Calculated properties

MgCdZnO3 [P3m1]; HSE06@PBE; theoretical E_gap 1.97 eV
CuAl2, (001) surface slab, thickness ≈ 13 Å, indexed as {111} in the underlying cubic cell; optB86b-vdW; theoretical E_gap 0.00 eV
ZnCd2SeTe2 [Imm2, #44]; LDA; theoretical E_gap 0.51 eV
AlGa2SbAs2 [Imm2, #44]; PBE; theoretical E_gap 0.20 eV
Ga2AlP2As [Cm]; PBE; theoretical E_gap 1.49 eV
ZrTi3Se7Te, ultrathin sheet; PBEsol; theoretical E_gap 0.00 eV
ZnSn5O6 [Pmm2, #25]; PBE+D3(BJ); theoretical E_gap 0.25 eV
Ga2AlInSb4 [Pmm2, #25]; WC; theoretical E_gap 0.00 eV
SnSSe [P2/m]; HSE06@PBE; theoretical E_gap 1.34 eV; vs observed: SnSSe (alloy, P-3m1): band gap 1.59 eV (nanostructure, diffuse reflectance)
Bi2Te2S, ultrathin sheet; PBE0@PBE; theoretical E_gap 2.02 eV
α-quartz GeO2 [P3121], (0001) surface, 9.4 Å film; HSE06@PBE; theoretical E_gap 4.90 eV; vs observed: bulk GeO2 (hexagonal, quartz type, P3121): band gap 6.6 eV
NbTa5N6 (10-10) [P-62m, #189], 13.5-Å-thick slab; LDA; theoretical E_gap 0.00 eV